## rhombohedral Cl₆KNaSr₂ (R3, #146), Rb substituting for K, substitution level 1/4
HSE06 results
computed widest band gap in the vicinity of the Fermi level: 6.662 eV
computed HOMO-LUMO gap: 6.662 eV

## tetragonal Gd1 O4 V1 (I4_1/amd)
HSE06 results
computed widest band gap in the vicinity of the Fermi level: 4.458 eV
computed HOMO-LUMO gap: 4.458 eV
max. atomic spin moment m_s: 6.941 μ_B

## In7P6As (R3m), Pb substituting for In (site 2 of 7), 1 in 21
HSE06 results
remark: doubtful
computed widest band gap in the vicinity of the Fermi level: 0.424 eV
net spin magnetic moment per cell: 0.500 μ_B
max. atomic spin moment m_s: 0.058 μ_B

## Sr3CaS4 (Cmmm), N substituting for S (next to 1 Ca and 5 Sr), 1 in 16
DD-RSH-CAM results
computed widest band gap in the vicinity of the Fermi level: 3.340 eV
computed HOMO-LUMO gap: 3.340 eV
net spin magnetic moment per cell: 1 μ_B
max. atomic spin moment m_s: 0.901 μ_B

## cubic ordered Mg0.25Zn0.75Se (P-43m)
optB88-vdW results
computed widest band gap in the vicinity of the Fermi level: 1.678 eV
computed HOMO-LUMO gap: 1.678 eV

## rhombohedral Bi1 Hf2 Na1 O6 (R3)
HISS results
computed widest band gap in the vicinity of the Fermi level: 5.113 eV
computed HOMO-LUMO gap: 5.113 eV

## beta-MgMoO4 (C2/m)
SCAN results
computed widest band gap in the vicinity of the Fermi level: 4.221 eV
computed HOMO-LUMO gap: 4.221 eV
measured: band gap 4.97 eV (single crystal, optical absorption edge)

## chalcopyrite AgInTe2, Hf_Ag, substitution level 1/10
r²SCAN+D3(BJ) results
remark: doubtful: the moment doesn't fit the electron count, so bands are partly filled on this k-mesh
computed widest band gap in the vicinity of the Fermi level: 0.571 eV
computed HOMO-LUMO gap: 0.000 eV
measured: undoped AgInTe2 (I-42d): band gap 0.95 eV (photoconductivity)

## trigonal Ge11 Si1 (P31m)
HSE06 results
computed widest band gap in the vicinity of the Fermi level: 0.638 eV
computed HOMO-LUMO gap: 0.638 eV

## orthorhombic ordered Sc0.25Al0.75N (Amm2), neutral V_Al (site 1 of 2), simulation box of 64 atoms
HSE06 results
computed widest band gap in the vicinity of the Fermi level: 1.567 eV
computed HOMO-LUMO gap: 1.501 eV
net spin magnetic moment per cell: 3 μ_B
max. atomic spin moment m_s: 0.662 μ_B

## trigonal Hg1 Se1 Te2 Zn2 (P3m1), I_Se (next to 4 Zn), substitution level 1/6
HSE06 results
computed widest band gap in the vicinity of the Fermi level: 0.304 eV
computed HOMO-LUMO gap: 0.000 eV

## rhombohedral Mg5 O6 Zn1 (R32)
r²SCAN results
computed widest band gap in the vicinity of the Fermi level: 3.396 eV
computed HOMO-LUMO gap: 3.396 eV

## rhombohedral ordered Mg0.25Cd0.75S0.25Te0.75 (R3m), neutral V_Te (next to 1 Cd and 3 Mg), simulation box of 32 atoms
r²SCAN results
computed widest band gap in the vicinity of the Fermi level: 0.945 eV
computed HOMO-LUMO gap: 0.945 eV

## triclinic Ag2 Al1 As1 S4 (P1), Ge_As, substitution level 1/4
DSH results
remark: doubtful
computed widest band gap in the vicinity of the Fermi level: 0.894 eV
computed HOMO-LUMO gap: 0.894 eV

## trigonal ordered HfS1.6Se0.4 (P3m1), neutral Se_S (site 8 of 8), simulation box of 45 atoms
rVV10 results
computed widest band gap in the vicinity of the Fermi level: 0.610 eV
computed HOMO-LUMO gap: 0.610 eV
measured: undoped HfS1.6Se0.4 (alloy, P-3m1): band gap 1.73 eV (300 K, optical absorption edge)

## monoclinic Ca2 Mn1 O6 Sb1 (C2/m)
MS-PBEl results
remark: not the ground state
computed widest band gap in the vicinity of the Fermi level: 0.700 eV
computed HOMO-LUMO gap: 0.700 eV

## B-V2O5 (C2/c)
HSE12 results
computed widest band gap in the vicinity of the Fermi level: 3.267 eV
computed HOMO-LUMO gap: 3.267 eV
measured: V2O5 (Pmmn): band gap 2.06 eV (powder, diffuse reflectance)

## hexagonal ordered W0.5Mo0.5SSe (P-6m2), neutral O_i, simulation box of 36 atoms
B3LYP results
remark: doubtful: the cells may differ in a second way, such as a distortion that only some of them made, so their differences needn't come from the stated change
computed widest band gap in the vicinity of the Fermi level: 1.212 eV
computed HOMO-LUMO gap: 1.212 eV
measured: W0.5Mo0.5SSe (alloy, P63/mmc): optical gap 1.74 eV (nanostructure, UV-Vis absorbance)

## rhombohedral Al1 As1 Se1 Zn1 (R3m), P_Se, substitution level 1/7
WC results
computed widest band gap in the vicinity of the Fermi level: 1.420 eV
computed HOMO-LUMO gap: 0.000 eV

## monoclinic ordered Cs0.5Rb1.5CuP (Pm), K_Cs, substitution level 1/4
HSE06 results
computed widest band gap in the vicinity of the Fermi level: 1.778 eV
computed HOMO-LUMO gap: 1.778 eV

## monoclinic S5 Se3 Sn3 Ti1 (Pm), Zr_Ti, substitution level 1/4
M06-SX results
computed widest band gap in the vicinity of the Fermi level: 0.667 eV
computed HOMO-LUMO gap: 0.667 eV

## Sb2 Se1 Te2, neutral Te_Se in a sheet, simulation box of 20 atoms
mTASK results
computed widest band gap in the vicinity of the Fermi level: 1.193 eV
computed HOMO-LUMO gap: 1.193 eV

## scheelite-type ZrGeO4, Te_Ge, substitution level 1/4
evGW0@r²SCAN results
computed widest band gap in the vicinity of the Fermi level: 3.903 eV
computed HOMO-LUMO gap: 3.903 eV

## Pb3Zr2TiO9 (P3m1), neutral Pb vacancy (site 1 of 3), 30-atom cell
TPSSh results
computed widest band gap in the vicinity of the Fermi level: 3.420 eV
computed HOMO-LUMO gap: 0.000 eV
net spin magnetic moment per cell: 1.999 μ_B
max. atomic spin moment m_s: 0.229 μ_B